rock-salt SrTe (Fm-3m), biaxial ε_∥ = +1.2%, (111) plane by GW (G0W0 from PBE) → theoretical minimum vertical band gap 3.640 eV; vs expt.: unstrained SrTe (Fm-3m): smallest direct gap = 3.6 eV (optical spectroscopy)
CaZn2P2 (P-3m1), 5 GPa by DFT (PBEsol) → lowest optical-branch frequency at the BZ center (negative for an imaginary mode) 95.75 1/cm, κ_l,avg (300 K) 9.684 W m⁻¹ K⁻¹, κ_L (⊥ c, 300 K) 10.87 W m⁻¹ K⁻¹, c-axis κ_lat at 300 K 7.317 W m⁻¹ K⁻¹, isotopically pure lattice thermal conductivity κ_pure at 300 K, averaged over x, y and z 10.07 W m⁻¹ K⁻¹; vs expt.: CaZn2P2 (P-3m1) at ambient pressure: thermal conductivity = 3.3 W/(m K) (295 K, experimental lattice thermal conductivity)
CaAl2Si2-type BaCd2As2 by DFT (PBE) → theoretical minimum vertical band gap 0.215 eV; vs expt.: band gap = 0.73 eV (powder, photoluminescence)
TiTaVC3 (I4mm) by PET-OMat-S (machine-learned potential) → bulk modulus K 276 GPa
RuAl (P-6m2) by DFT (PBEsol) → lowest optical-branch frequency at the BZ center (negative for an imaginary mode) 232.8 1/cm, ρ_ab (phonon-limited, 300 K) 21.22 uOhm cm, ρ_c (phonon-limited, 300 K) 2.517 uOhm cm, electron-phonon coupling constant λ 0.343, electronic MFP λ_e (T = 300 K) 11.63 nm; vs expt.: RuAl (Pm-3m): resistivity = 14.3 μΩ cm (polycrystal, 300 K, van der Pauw)
hexagonal LiI, [11-20], [0001] shear strain component = +4.5% by PET-OMat-S (machine-learned potential) → strain energy 1.025 meV per atom, τ 0.219 GPa
ZrTaC2 (P-6m2) by r2SCAN meta-GGA → theoretical E_g 0.00 eV
rock-salt NaCl (Fm-3m) by DFT (PBE) → polycrystalline longitudinal elastic wave velocity v_l 4.574 km/s, isotropic aggregate V_S 2.635 km/s, θ_D from elastic constants 306.7 K; vs expt.: longitudinal speed of sound = 4.528 km/s (rock salt, 297 K, Hill average of measured single-crystal constants, resonance), transverse speed of sound = 2.59 km/s (halite), Debye temperature = 320 K (from elastic constants)